| formula | symmetry | system | theory | remark | result | measured |
|---|---|---|---|---|---|---|
| ScNb2O6 | P21/c | - | DFT-r2SCAN | the magnetic order is undecided | largest atomic magnetic moment 0.22 μ_B; magnetic polarization J 0.10 T; unsigned degree of spin polarisation at EF 70 %; energy by which FM order is favored over the best competing order 2 meV per magnetic atom | - |
| ScTiGe | I4/mmm | without spin polarization | DFT-r2SCAN | - | bulk modulus B 102 GPa | - |
| KZrS2F | Pnma | (011) surface | r²SCAN+rVV10 | - | surface formation energy 0.31 J/m2 | - |
| Li2HgSiO4 | I-42m | - | DFT-r2SCAN | - | density ρ 5.74 g/cc; energy relative to the most stable decomposition products 21 meV atom⁻¹; energy of cohesion 4.57 eV atom⁻¹ | - |
| Cs2AgAlF6 | Fm-3m | - | derived from G₀W₀@HSE06 | - | band gap increase from HSE06 to G0W0 2.35 eV | - |
| perovskite Mn2CrSbO6 | - | - | PBEsol+DMFT at 600 K | - | magnetic-ion contribution to the states at the poorer edge of the DMFT gap (0 if there is no gap or a wide band sets it) 54 % | - |
| L21 Ni2TiIn | - | - | the RPA on formation and cohesion (on r²SCAN's orbitals) | from hcp Ti and fcc In | random-phase-approximation (RPA) formation energy -0.36 eV atom⁻¹ | formation enthalpy -114 kJ/mol (by high-temperature direct reaction calorimetry) |
| stibnite antimony(III) sulfide | - | - | rev-vdW-DF2 | - | magnetic moment 0.00 μ_B/atom | - |